| formula | space group | system | experiment | theory | result |
|---|---|---|---|---|---|
| GaInSeTe | R3m, No. 160 | Hg atom occupying an In lattice site (Hg_{In}), -2.4% biaxial strain in the (0001) plane (indexed on the ordered cell), 14.3% Hg doping | - | PBE+D3(BJ) | theoretical widest gap in the density of states around EF 0.611 eV; theoretical highest occupied to lowest unoccupied eigenvalue gap 0.000 eV |
| ClLi | R-3m, No. 166 | S atom occupying a Cl lattice site (S_{Cl}), biaxial ε∥ = +1% on (111), 12.5% S | undoped ClLi (rock salt, Fm-3m): band gap = 9.4 eV (mostly low-temperature values) | GGA-PBEsol | theoretical widest gap in the density of states around EF 4.876 eV; theoretical highest occupied to lowest unoccupied eigenvalue gap 0.000 eV |
| Hf2N2S | P63/mmc | As substituting for S, 1 in 6 | - | TPSS | theoretical widest gap in the density of states around EF 0.807 eV; theoretical highest occupied to lowest unoccupied eigenvalue gap 0.000 eV |
| ordered ZnS₀.₅Se₀.₅ | R3m, No. 160 | - | - | AM05 | theoretical widest gap in the density of states around EF 1.459 eV; theoretical highest occupied to lowest unoccupied eigenvalue gap 1.459 eV |
| wurtzite CdS | P6₃mc, No. 186 | Mn atom occupying a Cd lattice site (Mn_{Cd}), 25% Mn doping | undoped CdS (wurtzite, P63mc): band gap = 2.42 eV (at Γ) | B3LYP | theoretical widest gap in the density of states around EF 2.181 eV; theoretical highest occupied to lowest unoccupied eigenvalue gap 2.181 eV; cell spin magnetic moment 5 μB; maximum site-projected spin moment 4.408 μB |
| AlBaO₆PbTa | I-4m2, No. 119 | - | - | GGA-PBEsol | theoretical widest gap in the density of states around EF 3.319 eV; theoretical highest occupied to lowest unoccupied eigenvalue gap 3.319 eV |
| PbSb2O6 | P-31m | - | optical gap = 3.54 eV (taking the edge as indirect, at an unstated temperature, by diffuse reflectance, on a powder) | PBEsol0 | theoretical widest gap in the density of states around EF 3.740 eV; theoretical highest occupied to lowest unoccupied eigenvalue gap 3.740 eV |
| ordered Ga₀.₇₅Al₀.₂₅As | P3m1, No. 156 | - | Ga0.75Al0.25As (alloy, F-43m): band gap = 1.81 eV (film, 300 K, direct, reflectivity) | GGA-PBE | theoretical widest gap in the density of states around EF 0.403 eV; theoretical highest occupied to lowest unoccupied eigenvalue gap 0.403 eV |
| willemite-II N₄Si₃ | I-43d, No. 220 | neutral H interstitial (Hᵢ), 28-atom simulation cell | undoped N4Si3 (amorphous): band gap = 5.0 eV (approximate value) | GFN1-xTB (tight binding) | theoretical widest gap in the density of states around EF 4.255 eV; theoretical highest occupied to lowest unoccupied eigenvalue gap 0.000 eV |
| defect chalcopyrite Ga₂HgS₄ | - | Zn atom occupying a Hg lattice site (Zn_{Hg}), on 1 of 5 sublattice sites | undoped Ga2HgS4 (I-4): band gap = 2.84 eV | PBE0@PBE | theoretical widest gap in the density of states around EF 3.308 eV; theoretical highest occupied to lowest unoccupied eigenvalue gap 3.308 eV |
| GeHfO₈Sn₂ | Imm2, No. 44 | neutral vacant O site (Va_{O}) (site 2 of 4), 36-atom simulation cell | - | mBJ | theoretical widest gap in the density of states around EF 2.511 eV; theoretical highest occupied to lowest unoccupied eigenvalue gap 2.511 eV |
| GeSi2O6 | C2 | Al substituting for Si, 25% Al | - | r²SCAN | theoretical widest gap in the density of states around EF 4.593 eV; theoretical highest occupied to lowest unoccupied eigenvalue gap 0.000 eV |
| HfSSe | P3m1, No. 156 | Cl atom occupying a S lattice site (Cl_{S}), on 1 of 9 sublattice sites | - | RPBE | theoretical widest gap in the density of states around EF 0.791 eV; theoretical highest occupied to lowest unoccupied eigenvalue gap 0.000 eV |
| LaNb₂O₈Y | C2, No. 5 | N atom occupying an O lattice site (N_{O}) (site 4 of 4), on 1 of 16 sublattice sites | - | HSE06@PBE | theoretical widest gap in the density of states around EF 2.772 eV; theoretical highest occupied to lowest unoccupied eigenvalue gap 2.085 eV; cell spin magnetic moment 1 μB; maximum site-projected spin moment 0.245 μB |
| Cs₆S₆SnZn | Cm, No. 8 | Cl atom occupying a S lattice site (Cl_{S}) (site 2 of 4), on 1 of 12 sublattice sites | - | HSE06@PBE | theoretical widest gap in the density of states around EF 1.007 eV; theoretical highest occupied to lowest unoccupied eigenvalue gap 0.944 eV; cell spin magnetic moment 1 μB; maximum site-projected spin moment 0.170 μB |
| AlGaLa₂O₆ | R-3, No. 148 | Ge atom occupying a Ga lattice site (Ge_{Ga}), on 1 of 4 sublattice sites | - | GGA-PBE | theoretical widest gap in the density of states around EF 2.851 eV; theoretical highest occupied to lowest unoccupied eigenvalue gap 0.108 eV |
| HfO₈Ti₂Zr | I-4, No. 82 | neutral vacant Ti site (Va_{Ti}) (site 2 of 2), 24-atom simulation cell | - | GGA-PBE | theoretical widest gap in the density of states around EF 2.480 eV; theoretical highest occupied to lowest unoccupied eigenvalue gap 0.216 eV |
| AgCl₅Li₄ | I4/mmm, No. 139 | - | - | GGA-PBE | theoretical widest gap in the density of states around EF 1.827 eV; theoretical highest occupied to lowest unoccupied eigenvalue gap 1.827 eV |
| O₃SiZn | Cm, No. 8 | - | - | HSE06@PBE | theoretical widest gap in the density of states around EF 2.569 eV; theoretical highest occupied to lowest unoccupied eigenvalue gap 2.569 eV |
| CdMgO₄Zn₂ | P3m1, No. 156 | neutral vacant O site (Va_{O}) (next to 4 Zn), 32-atom simulation cell | - | HSE06@PBE | theoretical widest gap in the density of states around EF 1.303 eV; theoretical highest occupied to lowest unoccupied eigenvalue gap 1.303 eV |
| GeSi₂ | P1, No. 1 | Sb atom occupying a Ge lattice site (Sb_{Ge}) (next to 1 Ge and 3 Si), on 1 of 8 sublattice sites | - | r²SCAN | theoretical widest gap in the density of states around EF 0.628 eV; theoretical highest occupied to lowest unoccupied eigenvalue gap 0.000 eV |
| CdMg₃O₆Zn₂ | Pm, No. 6 | - | - | HSE06@PBE | theoretical widest gap in the density of states around EF 2.814 eV; theoretical highest occupied to lowest unoccupied eigenvalue gap 2.814 eV |
| 4H-CSi | - | B atom occupying a C lattice site (B_{C}) (site 1 of 2), on 1 of 16 sublattice sites | undoped CSi (4H, P63mc): band gap = 3.3 eV (approximate) | r²SCAN | theoretical widest gap in the density of states around EF 1.817 eV; theoretical highest occupied to lowest unoccupied eigenvalue gap 0.000 eV |
| ordered Mg₀.₅Zn₀.₅O | R-3m, No. 166 | - | Mg0.5Zn0.5O (alloy, P63mc): band gap = 4.5 eV (film) | r²SCAN | theoretical widest gap in the density of states around EF 3.376 eV; theoretical highest occupied to lowest unoccupied eigenvalue gap 3.376 eV |